{"formula": "Ti3C", "sg": "P63/mmc", "xc": "r2SCAN", "modulus of rigidity (G) [GPa]": 75, "tensile modulus [GPa]": 189}
{"formula": "Cu2Te3", "sg": "P-3m1", "case": "no spin", "xc": "r2SCAN+rVV10", "formation enthalpy [eV atom⁻¹]": 0.11}
{"formula": "Sr3CuNbN4", "sg": "#14", "case": "non-spin-polarized", "xc": "r2SCAN", "atomic volume [A^3/atom]": 17.7}
{"formula": "BiZn2RhO5", "sg": "#11", "xc": "r2SCAN+rVV10", "total magnetic moment per atom [Bohr magnetons per atom]": 0.00}
{"formula": "HfTi", "sg": "#221", "case": "(210) slab", "xc": "PBEsol", "γ_surf [J/m²]": 1.87}
{"formula": "Fe2SiO3Se", "sg": "#55", "xc": "r2SCAN+rVV10", "atomic volume [A^3/atom]": 15.8}
{"formula": "SrHgSn", "sg": "#186", "case": "(0001) slab", "xc": "r2SCAN", "γ_surf [J/m²]": 0.71}
{"formula": "Mn2GaAl", "sg": "#139", "xc": "r2SCAN", "B0 [GPa]": 102}
{"formula": "TiNb2Al", "sg": "#166", "xc": "r2SCAN", "total magnetic moment per atom [Bohr magnetons per atom]": 0.00}
{"formula": "Sr2MnWO6", "sg": "P21/c", "experiment": "volume = 12.92 Å³/atom (diffraction)", "xc": "HSE06", "atomic volume [A^3/atom]": 12.9}
{"formula": "LaAl4Si3", "sg": "#166", "xc": "r2SCAN", "calculated band gap [eV]": 0.00}
{"formula": "Al2SiO5", "sg": "#12", "experiment": "Al2SiO5 (P-1): volume = 9.17 Å³/atom (diffraction)", "xc": "r2SCAN", "atomic volume [A^3/atom]": 9.1}
{"formula": "SrTaCu2As3", "sg": "C2", "xc": "r2SCAN+rVV10", "total magnetic moment per atom [Bohr magnetons per atom]": 0.00}
{"formula": "Na7AgPd4Te8", "sg": "#31", "xc": "r2SCAN", "modulus of rigidity (G) [GPa]": 9, "tensile modulus [GPa]": 25}
{"formula": "Sc3B", "sg": "Cmcm", "xc": "r2SCAN", "remark": "the magnetic order is undecided", "largest site-resolved magnetic moment [μB]": 0.62, "spontaneous magnetization [T]": 0.15, "absolute spin polarisation at the Fermi level [%]": 54, "magnetic energy difference ΔE = E_other − EFM (lowest-energy other order) [meV per magnetic atom]": 2}
{"formula": "ZrB3", "sg": "#194", "xc": "r2SCAN", "crystal density [g/cm³]": 4.63, "ΔE vs. competing phases [meV per atom]": 401, "E_coh per atom [eV atom⁻¹]": 6.46, "DOS(EF) [per eV per atom]": 0.36}
{"formula": "Mn3Be", "sg": "#223", "xc": "revTPSS", "formation enthalpy [eV atom⁻¹]": -0.12}
{"formula": "Rh2Se3", "sg": "Pbcn", "xc": "r2SCAN+rVV10", "modulus of rigidity (G) [GPa]": 69, "tensile modulus [GPa]": 177}
{"formula": "Y2ScFe6Os3B6", "sg": "#166", "xc": "r2SCAN", "modulus of rigidity (G) [GPa]": 105, "tensile modulus [GPa]": 268}
{"formula": "Zr11VO24", "sg": "#1", "xc": "r2SCAN+U", "modulus of rigidity (G) [GPa]": 87, "tensile modulus [GPa]": 229}
{"formula": "FePd2Ge3", "sg": "#62", "xc": "PBEsol", "crystal density [g/cm³]": 9.16, "ΔE vs. competing phases [meV per atom]": 21, "DOS(EF) [per eV per atom]": 0.36}
{"formula": "Ca2Pd2O5", "sg": "Pm", "xc": "r2SCAN", "total magnetic moment per atom [Bohr magnetons per atom]": 0.00}
{"formula": "Sr2CaPbO", "sg": "P4/mmm", "xc": "r2SCAN+rVV10", "B0 [GPa]": 52}
{"formula": "Li3MoO5", "sg": "#166", "xc": "HSE06", "calculated band gap [eV]": 3.53}
{"formula": "Hf3Ta3Bi2", "sg": "#155", "xc": "r2SCAN", "crystal density [g/cm³]": 14.97, "ΔE vs. competing phases [meV per atom]": 259, "E_coh per atom [eV atom⁻¹]": 5.83, "DOS(EF) [per eV per atom]": 0.94}
{"formula": "ScCd2Sn", "sg": "#123", "case": "(112) slab", "xc": "r2SCAN+rVV10", "γ_surf [J/m²]": 1.09}
{"formula": "PO", "sg": "#2", "xc": "HSE06", "calculated band gap [eV]": 1.81}
{"formula": "Ta3Cr2Be12C10", "sg": "#123", "xc": "r2SCAN", "atomic volume [A^3/atom]": 8.1}
{"formula": "NiMo2Cl8", "sg": "#12", "xc": "r2SCAN+U+rVV10", "B0 [GPa]": 21}
{"formula": "AgAuNb4Br4F24", "sg": "#2", "case": "(001) slab", "xc": "r2SCAN+rVV10", "E_vac − E_VBM [eV]": 8.03}
{"formula": "PtOF2", "sg": "#58", "xc": "r2SCAN+rVV10", "atomic volume [A^3/atom]": 11.7}
{"formula": "MoAgAsS", "sg": "#186", "case": "(10-10) slab", "xc": "r2SCAN+rVV10", "γ_surf [J/m²]": 1.42}